LaZnAl₁₁O₁₉ [P6₃mc, #186] / r2SCAN meta-GGA / volume 9.3 Å^3/atom
RbCuH₂ [Fddd, #70] / r2SCAN meta-GGA / volume 17.5 Å^3/atom
C8H8ClNO6 [P-1] / r2SCAN+rVV10 / volume 9.7 Å^3/atom [measured: volume 10.37 Å³/atom (223 K, diffraction)]
γ-Cu3Sn [Fm-3m] / r2SCAN meta-GGA / volume 14.1 Å^3/atom [measured: Cu3Sn (Cmcm): volume 14.27 Å³/atom (293 K, diffraction)]